## Pd2 Ta1 [Immm], Pd-site Cu (Cu_Pd), substituted fraction x = 1/18
r²SCAN results
lattice parameter a: 2.864 angstrom
cell parameter along the b axis: 3.847 angstrom
unit-cell edge length c: 8.406 angstrom
doped-site bond distance d_avg, averaged over the 12 nearest neighbours: 2.775 angstrom
ΔV_atom/V_atom: -0.616 %

## Al2 As2 Ga3 N3 [R3m]
r²SCAN results
lattice parameter a: 3.468 angstrom
unit-cell edge length c: 43.66 angstrom

## Co1 Pt1 [P4/nmm]
r²SCAN results
lattice parameter a: 2.730 angstrom
unit-cell edge length c: 7.085 angstrom
density: 15.97 g/cm^3
mean nearest-neighbour distance: 2.515 angstrom
shortest interatomic distance: 2.406 angstrom
experimental value: Co1 Pt1 (P4/mmm): density 15.7 g/cm³ (permanent-magnet alloy, 76.7 wt% Pt)

## Ag5 Co7 Cu2 [P3m1], Co-site Ni (Ni_Co) (site 1 of 7), doped with 14.3% nickel
r²SCAN results
lattice parameter a: 2.670 angstrom
unit-cell edge length c: 30.30 angstrom
doped-site bond distance d_avg, averaged over the 12 nearest neighbours: 2.633 angstrom
ΔV_atom/V_atom: 0.003 %

## ordered HfSe₁.₇₅Te₀.₂₅ [P3m1]
r2SCAN+D3(BJ) results
lattice parameter a: 3.775 angstrom
unit-cell edge length c: 25.17 angstrom

## ordered Mg₀.₁₂₅Cd₀.₈₇₅Se₀.₇₅Te₀.₂₅ [C2]
r²SCAN results
lattice parameter a: 13.89 angstrom
cell parameter along the b axis: 6.215 angstrom
unit-cell edge length c: 12.41 angstrom

## Mg1 Rh1 Zn1 Zr1 [F-43m]
r²SCAN results
lattice parameter a: 6.457 angstrom

## F6 Mn1 Sr1 [R-3m]
r²SCAN results
lattice parameter a: 7.113 angstrom
unit-cell edge length c: 6.769 angstrom
experimental value: a = 7.02, c = 6.78 Å (BaGeF6 type, powder, X-ray diffraction)

## C1 Ge2 Si5 [Amm2], C-site N (N_C), substituted fraction x = 1/4
GGA-PBEsol results
lattice parameter a: 3.736 angstrom
cell parameter along the b axis: 7.396 angstrom
unit-cell edge length c: 10.51 angstrom
doped-site bond distance d_avg, averaged over the 4 nearest neighbours: 2.220 angstrom
ΔV_atom/V_atom: 0.670 %

## Ni3CuAl6 [P3m1], Zn substituting for Cu, 1 in 4
r²SCAN results
lattice parameter a: 4.041 angstrom
unit-cell edge length c: 9.782 angstrom
doped-site bond distance d_avg, averaged over the 11 nearest neighbours: 2.612 angstrom
ΔV_atom/V_atom: 0.640 %

## Ge1 Pd1 Zr1 [Pnma]
r²SCAN results
lattice parameter a: 6.712 angstrom
cell parameter along the b axis: 3.960 angstrom
unit-cell edge length c: 7.737 angstrom
experimental value: a = 6.677, b = 3.954, c = 7.702 Å (quoted from experiment, on the paper's own axes)

## Ga2 In2 N7 Sc3 [R3m], N-site As (As_N) (site 6 of 7), doped with 3.57% arsenic
r²SCAN results
lattice parameter a: 3.208 angstrom
unit-cell edge length c: 54.18 angstrom
doped-site bond distance d_avg, averaged over the 6 nearest neighbours: 2.469 angstrom
ΔV_atom/V_atom: 2.997 %

## CrRhPtPd [P4mm], Ti substituting for Cr, 1 in 8
GGA-PBEsol results
lattice parameter a: 2.692 angstrom
unit-cell edge length c: 7.618 angstrom
doped-site bond distance d_avg, averaged over the 12 nearest neighbours: 2.663 angstrom
ΔV_atom/V_atom: 0.924 %

## O4 Sr2 Zr1 [Pbam]
HSE results
lattice parameter a: 6.036 angstrom
cell parameter along the b axis: 10.26 angstrom
unit-cell edge length c: 3.370 angstrom

## Al7As5Sb2 [Imm2], Ge substituting for As (site 2 of 3), 20% Ge
r²SCAN results
lattice parameter a: 4.030 angstrom
cell parameter along the b axis: 29.12 angstrom
unit-cell edge length c: 5.915 angstrom
doped-site bond distance d_avg, averaged over the 4 nearest neighbours: 2.514 angstrom
ΔV_atom/V_atom: 0.636 %

## Ga4 Pd1 Sc1 [P2₁/m], Ga-site Ge (Ge_Ga) (5-fold site), substituted fraction x = 1/16
r²SCAN results
lattice parameter a: 4.120 angstrom
cell parameter along the b axis: 6.637 angstrom
unit-cell edge length c: 7.777 angstrom
doped-site bond distance d_avg, averaged over the 5 nearest neighbours: 2.591 angstrom
ΔV_atom/V_atom: 0.248 %

## stannite Cu₂HgGeS₄, Ge-site Sc (Sc_Ge), substituted fraction x = 1/4
r²SCAN results
lattice parameter a: 5.502 angstrom
unit-cell edge length c: 10.70 angstrom
doped-site bond distance d_avg, averaged over the 4 nearest neighbours: 2.436 angstrom
ΔV_atom/V_atom: 1.688 %

## Au1 In1 Nb1 [P6₃/mmc]
r²SCAN results
lattice parameter a: 4.664 angstrom
unit-cell edge length c: 5.973 angstrom
density: 11.94 g/cm^3
mean nearest-neighbour distance: 2.790 angstrom
Au–neighbour distance averaged over the 11 closest atoms: 2.957 angstrom

## Cu1 Gd1 O2 [P6₃/mmc], Gd-site Zr (Zr_Gd), substituted fraction x = 1/8
GGA-PBEsol results
lattice parameter a: 3.571 angstrom
unit-cell edge length c: 11.17 angstrom
doped-site bond distance d_avg, averaged over the 6 nearest neighbours: 2.156 angstrom
ΔV_atom/V_atom: -1.756 %

## Al2 La1 Ni1 Rh1 [Cmme], Rh-site Ir (Ir_Rh), substituted fraction x = 1/6
r²SCAN results
lattice parameter a: 6.068 angstrom
cell parameter along the b axis: 6.072 angstrom
unit-cell edge length c: 9.862 angstrom
doped-site bond distance d_avg, averaged over the 4 nearest neighbours: 2.473 angstrom
ΔV_atom/V_atom: 0.056 %

## Al8 Cu1 Rh2 [C2/m], Al-site Si (Si_Al) (13-fold site), substituted fraction x = 1/24
r²SCAN results
lattice parameter a: 6.922 angstrom
cell parameter along the b axis: 13.59 angstrom
unit-cell edge length c: 4.699 angstrom
doped-site bond distance d_avg, averaged over the 13 nearest neighbours: 2.830 angstrom
ΔV_atom/V_atom: -0.433 %

## Al2 Ca1 Te4 [P4/nbm]
HSE results
lattice parameter a: 8.120 angstrom
unit-cell edge length c: 6.709 angstrom
density: 4.538 g/cm^3
mean nearest-neighbour distance: 2.735 angstrom
shortest interatomic distance: 2.616 angstrom

## CsCuSe4 [P212121]
GGA-PBEsol results
lattice parameter a: 5.426 angstrom
cell parameter along the b axis: 8.738 angstrom
unit-cell edge length c: 14.14 angstrom

## Cd5 O1 S4 [I-4m2], S-site P (P_S) (site 2 of 2), substituted fraction x = 1/12
HSE results
lattice parameter a: 4.067 angstrom
unit-cell edge length c: 28.22 angstrom
doped-site bond distance d_avg, averaged over the 4 nearest neighbours: 2.555 angstrom
ΔV_atom/V_atom: 0.336 %